When NiIrCl6 [C2] (-4.5% uniaxial strain along [100]) is calculated with PBE+D3(BJ), the longest Cl bond length in the first coordination shell is 2.352 Å and the mean ε_trans is 1.165 %.
We ran r2SCAN+SOC on K [Im-3m] and found that its cell volume per atom is 76.3 A^3/atom. Experiment gives K (Im-3m) a volume of 72.23 Å³/atom (78 K, diffraction).
When trigonal In3Au2Ag [P3m1] is calculated with DFT (LDA), the N(E) within ~0.2 eV of EF is 0.432 states/eV per atom.
We ran SevenNet-0 (machine-learned potential) on Lu4ScGaAl2O12 [R3] (-1.2% uniaxial strain along [1-100]) and found that its strain energy is 1.137 meV/atom and its uniaxial stress (tension positive) is -2.593 GPa.
When tetragonal Ni2CaO4 [I41/a] (biaxial ε∥ = +3.6%, (001) plane) is calculated with MACE-MPA-0 (machine-learned potential), the strain energy is 9.797 meV/atom and the average in-plane normal stress (+ tensile, − compressive) is 3.603 GPa.
When Zn5S2Se2Te [R3m] is calculated with PET-OMat-S+D3(BJ) (machine-learned potential), the formation energy is -0.65 eV per atom.
When K3VF7 [P4/mbm] is calculated with PBE+U, the total magnetic moment per atom is 0.09 μB/atom.
When rhombohedral Sn2CGe [R3m] is calculated with PET-MAD-S 1.6 (machine-learned potential), the incompressibility is 71 GPa.
We ran DFT-PBEsol on rhombohedral AlSc2N3 [R3] (in the Ga2AlN3 lattice) and found that its hole conductivity effective mass (directional harmonic mean) is 1.891 m_0.
When Nb2VN3 [Immm] is calculated with DFT-PBE, the total magnetic moment per atom is 0.17 μB/atom.
When orthorhombic InBa2SbSe5 [Cmc21] (biaxial ε∥ = -3%, (001) plane) is calculated with DFT (LDA), the computed lowest direct bandgap is 1.304 eV.
We ran PBE+U on cubic NiEuMg [P213] and found that its cell volume per atom is 25.1 A^3/atom.